Nb₃Se₅Br₇ in No. 11 | HSE06, with r2SCAN's spin-orbit correction | calculated photodiode band gap: 1.89 eV
CuHg₂GaSe₄ in No. 121 | Boltzmann equation in r2SCAN+rVV10 (remark: without scattering by electrons) | r2SCAN Boltzmann-transport lattice thermal conductivity anisotropy (highest/lowest direction) at room temperature: 1.89 | lowest directional κL at room temperature (r2SCAN, phonon BTE): 0.61 W/(m·K) | average lattice thermal conductivity at room temperature (r2SCAN+rVV10): 0.97 W/(m·K)
Cu₂CdSiTe₃S in No. 8 | DFT-r2SCAN | κph,a (300 K, r2SCAN BTE): 3.98 W/(m·K) | lattice contribution to the thermal conductivity along b at room temperature (Boltzmann transport, r2SCAN meta-GGA): 3.58 W/(m·K) | lattice thermal conductivity along the c axis at room temperature (BTE, r2SCAN): 3.60 W/(m·K) | Λ at κ_cum/κL = 0.5 (r2SCAN phonon BTE, 300 K): 138.1 nm | isotopically pure average lattice thermal conductivity at room temperature (r2SCAN, BTE): 3.61 W/(m·K) | four-phonon contribution to the total scattering rate of heat-carrying phonons at room temperature (BTE, r2SCAN): 12.8 %
PrRhIn₄(110) surface in No. 63 | r2SCAN+rVV10 | workfunction: 3.88 eV
elpasolite Cs₂NaBiCl₆ | AMSET without the carriers' screening of phonons (r2SCAN's bands fitted to HSE06's, with spin-orbit coupling) | relative contribution of polar optical phonons to electron scattering in the pure crystal at 600 K: 97 % | best-to-worst-axis S²σ ratio at 600 K from AMSET, at the electron concentration that maximizes the best-axis S²σ: 1.0 | peak n-type thermoelectric power factor S²σ at 600 K along the most favorable axis, from AMSET: 0.6 μW/(cm K²) | electrical conductivity σ calculated with AMSET for 10¹⁹ cm⁻³ electron doping at 600 K: 1 S/cm | AMSET carrier mobility at an n-type doping level of 10¹⁹ cm⁻³ and T = 600 K: 0.0 cm² V⁻¹ s⁻¹
Hg₂CdO₂(SO₄) in No. 2 | r2SCAN+rVV10 | formation energy: -1.15 eV per atom
Mn₈Co(100) surface in No. 139 | DFT-r2SCAN | workfunction: 3.63 eV
Ga2AlAsTe3 in Cm | DFT-HSE06 | calculated min. direct gap: 0.77 eV | volumetric mass density: 5.12 g/cm^3 | energy relative to competing phases: 33 meV atom⁻¹
SrCeO3 in Pnma | Boltzmann equation in r2SCAN | average phonon linewidth-to-frequency ratio at 600 K from the Boltzmann transport equation with r2SCAN: 12.20 %
Al₂Se₃ in No. 109 | r2SCAN+rVV10 | calculated bandgap energy: 2.99 eV [experiment: Al2Se3 (defect wurtzite, P63mc): band gap 3.1 eV (300 K)]
BaY₂O₄ in No. 62 | r2SCAN, from the elastic constants | longitudinal sound velocity vl (polycrystalline average): 6.02 km/s | shear-wave speed in the polycrystal: 3.32 km/s | elastic Debye temperature: 440 K
HP3-SiS₂ | DFT-r2SCAN | volumetric mass density: 2.28 g/cm^3 | energy relative to competing phases: 22 meV atom⁻¹ | E_coh: 4.26 eV per atom [experiment: SiS2 (Ibam): density 2020 kg/m³ (298 K), cohesive energy 4.21 eV per atom (heats of formation)]
La₃TbO₆ in No. 148 | DFT-HSE06 (remark: 4f levels left out) | calculated min. direct gap: 5.31 eV
Ca₂MnSbO₆ in No. 12 | r2SCAN+U | volumetric mass density: 4.94 g/cm^3 | energy relative to competing phases: 19 meV atom⁻¹
Cu₃Nb₂O₈ in No. 2 | DFT-HSE06 | calculated min. direct gap: 3.39 eV | volumetric mass density: 5.55 g/cm^3 | energy relative to competing phases: -1 meV atom⁻¹ [experiment: Cu3Nb2O8 (P-1): band gap 2.5 eV (film, 145 nm, 295 K, UV-vis absorption edge)]
SrCuScSe₃ in No. 63 | DFT-r2SCAN | EPC constant λ at a p-type doping level of 0.1 holes/atom (r2SCAN): 0.20 | logarithmic average phonon frequency ω_log at 0.1 holes per atom in r2SCAN: 12.2 meV | Tc (anisotropic, r2SCAN, 0.1 holes/atom): 0.0 K | SC transition temperature (r2SCAN, hole-doped, 0.1 h⁺/atom): 0.0 K